In experiments on SnCsI3 (Pnma), the volume is 43.59 Å³/atom (300 K, diffraction). r2SCAN meta-GGA gives SnCsI$_3$ [Pnma, orthorhombic] a volume of 47.3 Å³ per atom.

r2SCAN+U gives VOsF$_6$ [P$\bar{1}$, triclinic] a volume of 12.6 Å³ per atom.

r2SCAN+U+rVV10 predicts that MnMoO$_4$·H$_2$O [P$\bar{1}$, triclinic] has a volume of 11.2 Å³ per atom.

GGA-PBE gives BeMnO$_4$H$_4$ [P2$_1$, monoclinic] a volume of 9.5 Å³ per atom.

r2SCAN+rVV10 predicts that TlAuS2 [Pmmm] has a volume of 24.5 Å³ per atom.

r2SCANh predicts that ordered SrHf$_{0.5}$Ti$_{0.5}$O$_3$ [R$\bar{3}$, rhombohedral] has a volume of 12.7 Å³ per atom.

GGA-PBE predicts that FeICl$_2$ [C2, monoclinic] has a volume of 42.1 Å³ per atom.

r2SCAN meta-GGA gives Fe2RuIrAl [I4mm] a volume of 13.0 Å³ per atom.

r2SCAN+rVV10 predicts that Sr2GeTcO6 [P4/mcc] has a volume of 11.6 Å³ per atom.

r2SCAN+rVV10 gives K5NaP2 [Pmmn] a volume of 32.0 Å³ per atom.

r2SCAN meta-GGA predicts that Gd$_8$O$_5$N$_4$H$_2$ [R3m, rhombohedral] has a volume of 14.3 Å³ per atom.

r2SCAN meta-GGA predicts that Mo$_3$InTe$_3$ [P6$_3$/m, hexagonal] has a volume of 26.2 Å³ per atom.

r2SCAN meta-GGA predicts that Lu$_2$Ce$_2$O$_7$ [P$\bar{4}$m2, tetragonal] has a volume of 13.9 Å³ per atom.

GGA-PBE gives Ba2SiSe4 [P21/m] a volume of 31.4 Å³ per atom.

GGA-PBE gives Ta$_2$Mn$_2$Ce$_3$O$_{12}$ [P1, triclinic] a volume of 13.4 Å³ per atom.

r2SCAN meta-GGA gives TiSiS [P4/nmm] a volume of 14.9 Å³ per atom.

GGA-PBE gives Sn$_3$Pt$_2$RhSc$_3$ [P$\bar{6}$2m, hexagonal] a volume of 19.4 Å³ per atom.

r2SCAN+U predicts that Ni$_7$O$_8$ [Cmmm, orthorhombic] has a volume of 9.6 Å³ per atom.

GGA-PBEsol gives FeTi$_5$Ge$_2$ [P$\bar{4}$m2, tetragonal] a volume of 14.4 Å³ per atom.

r2SCAN meta-GGA predicts that Al$_4$Mo$_2$Sc [I4/mmm, tetragonal] has a volume of 16.5 Å³ per atom.

r2SCAN+rVV10 predicts that Na$_2$Ca(OH)$_2$S·6H$_2$O [P4mm, tetragonal] has a volume of 8.9 Å³ per atom.

r2SCAN meta-GGA gives Eu$_4$CaBr$_4$F$_6$ [P$\bar{3}$m1, trigonal] a volume of 23.4 Å³ per atom.

r2SCAN meta-GGA gives TlLiF$_4$ [P3, trigonal] a volume of 11.0 Å³ per atom.

r2SCAN meta-GGA predicts that Cu$_4$RbSeS$_3$ [P$\bar{6}$m2, hexagonal] has a volume of 19.3 Å³ per atom.